DFT results

Y2Ge3N4O3 in P-421m was studied in DFT-LDA, where its calculated band gap equals 2.40 eV.
The (10-10) surface of Ti2PtAl3 in P63/mmc (4.5 Å film) was studied in PBEsol+DMFT, where its calculated band gap equals 0.00 eV.
Within HSE12s, a SnTa$_8$(110) slab in No. 139 (20.8 Å film) is found to have a calculated band gap of 0.00 eV.
A 2D sheet of GaInSe$_3$ in No. 11 (1 layer) was studied in rVV10, where its calculated band gap equals 0.99 eV.
Within sX-LDA, a GaIn$_2$Sc$_2$N$_5$(010) slab in No. 71 (6.8 Å film) is found to have a calculated band gap of 1.25 eV.
ZnCoMn$_2$ in No. 99 was studied in HISS, where its calculated band gap equals 0.00 eV.
CdIn4P4Se in R3m was studied in HSE06 hybrid DFT, where its calculated band gap equals 1.24 eV.
Within HSE06 hybrid DFT, Mg2Zn3O5 in C2 is found to have a calculated band gap of 3.42 eV. Measurements on Zn0.6Mg0.4O (alloy, wurtzite, P63mc) find an optical gap of 4.35 eV (film, 298 K, direct-gap plot, excitonic edge, barrier layer, optical transmittance).
Within WC, V$_3$Te in No. 223 is found to have a calculated band gap of 0.00 eV.
Within HSE06 hybrid DFT, WV$_6$O$_{12}$ in No. 148 (remark: doubtful) is found to have a calculated band gap of 1.38 eV.
Within HISS, a GaRh$_5$Y$_6$(001) slab in No. 71 (7.2 Å film) is found to have a calculated band gap of 0.00 eV.
Within r2SCAN+rVV10, a CoCaSi(100) slab in No. 129 (13.5 Å film) is found to have a calculated band gap of 0.00 eV.
Within GGA-PBEsol, a ZrCaP(100) slab in No. 129 (10.3 Å film) is found to have a calculated band gap of 0.00 eV.
Sn$_4$InAl$_3$Ba$_4$H$_4$ in No. 156 was studied in vdW-DF-C09, where its calculated band gap equals 0.59 eV.
Within HISS, a GaAuTe$_3$(010) slab in No. 2 (19.2 Å film) is found to have a calculated band gap of 0.44 eV.
Within GGA-PBEsol, the (100) surface of Li2BaAs2 in I4/mmm (9.0 Å film) is found to have a calculated band gap of 0.18 eV.
Within GGA-PBEsol, a GaMg$_2$(10-10) slab in No. 155 (6.2 Å film) is found to have a calculated band gap of 0.00 eV.
Within HSE06 hybrid DFT, a ZrInAgTe$_3$(010) slab in No. 11 (6.1 Å film) is found to have a calculated band gap of 0.00 eV.
Within HSE06+D3(BJ), SnTaS$_2$Se$_2$ in No. 2 is found to have a calculated band gap of 0.00 eV.
Within HSE06 hybrid DFT, a slab cut parallel to the (001) plane of RhIr$_2$ (about 11 Å thick) is found to have a calculated band gap of 0.00 eV.
Within HSE03, silver chromium thiophosphate in No. 13 (remark: not the ground state) is found to have a calculated band gap of 1.85 eV. In experiments on AgCrP2S6 (P2/c), the optical gap is 1.32 eV (300 K, absorption onset from transmission and reflection).
rock-salt sodium chloride in No. 225 was studied in GW (G0W0@PBE), where its calculated band gap equals 8.02 eV. Experimentally, it has a band gap of 9.0 eV (approximate, optical absorption).
a Sn$_3$FeCa(100) slab in No. 107 (7.1 Å film) was studied in HSE06 hybrid DFT, where its calculated band gap equals 0.00 eV.
Within WC, potassium oxide in No. 136 is found to have a calculated band gap of 0.75 eV.